PBE gives Zr5C2N3 [R-3m] a lattice parameter a of 3.285 angstrom, a lattice constant c of 40.16 angstrom, a crystallographic density Dx of 6.931 g/cm^3 and a nearest-neighbor distance averaged over all atoms of 2.308 angstrom.
PBE predicts that NbW3CN3 [Cm] (-1.5% biaxial strain in the (001) plane) has a lattice parameter a of 5.639 angstrom, a b-axis length of 5.735 angstrom, a lattice constant c of 5.818 angstrom, a crystallographic density Dx of 14.09 g/cm^3, a nearest-neighbor distance averaged over all atoms of 2.175 angstrom and a shortest center-to-vertex distance in the Nb coordination polyhedron of 2.179 angstrom.
PBE gives natrite (soda ash) (+2.4% biaxial strain in the (001) plane) a lattice parameter a of 9.174 angstrom, a b-axis length of 5.468 angstrom, a lattice constant c of 6.019 angstrom, a crystallographic density Dx of 2.389 g/cm^3, a nearest-neighbor distance averaged over all atoms of 1.696 angstrom and a shortest center-to-vertex distance in the Na coordination polyhedron of 2.365 angstrom. In the lab, Na2CO3 (C2/m) shows a = 8.905, b = 5.237, c = 6.045 Å (on the paper's own axes). In the lab, unstrained Na2CO3 (C2/m) shows a density of 2.533 g/cm³ (given as specific gravity).
PBEsol gives ordered Ga0.5Al0.5 [Cm] a lattice parameter a of 9.770 angstrom, a b-axis length of 2.924 angstrom, a lattice constant c of 7.807 angstrom, a crystallographic density Dx of 4.738 g/cm^3, a nearest-neighbor distance averaged over all atoms of 2.835 angstrom and a β angle of the conventional unit cell of 114.3 deg.
PBEsol predicts that VPtNi [Pmmm] (+3% biaxial strain in the (001) plane) has a lattice parameter a of 2.736 angstrom, a b-axis length of 3.699 angstrom, a lattice constant c of 7.812 angstrom, a crystallographic density Dx of 12.80 g/cm^3, a nearest-neighbor distance averaged over all atoms of 2.527 angstrom and a shortest center-to-vertex distance in the Ni coordination polyhedron of 2.436 angstrom.
PBE gives ReRh [P4/mmm] (+1% uniaxial strain along [110]) a lattice parameter a of 2.702 angstrom, a lattice constant c of 3.951 angstrom, a crystallographic density Dx of 16.65 g/cm^3, a nearest-neighbor distance averaged over all atoms of 2.702 angstrom, a shortest center-to-vertex distance in the Re coordination polyhedron of 2.702 angstrom and a longest Re bond length in the first coordination shell of 2.758 angstrom.
PBEsol predicts that Al5BN6 [R3] (+0.5% biaxial strain in the (0001) plane) has a lattice parameter a of 5.270 angstrom, a lattice constant c of 14.47 angstrom, a crystallographic density Dx of 3.287 g/cm^3, a nearest-neighbor distance averaged over all atoms of 1.764 angstrom, a shortest center-to-vertex distance in the Al coordination polyhedron of 1.832 angstrom and a longest Al bond length in the first coordination shell of 1.949 angstrom.
PBEsol predicts that ordered Ga0.5Al0.5Sb [P-4m2] has a lattice parameter a of 4.349 angstrom, a lattice constant c of 6.124 angstrom, a crystallographic density Dx of 4.877 g/cm^3 and a nearest-neighbor distance averaged over all atoms of 2.657 angstrom.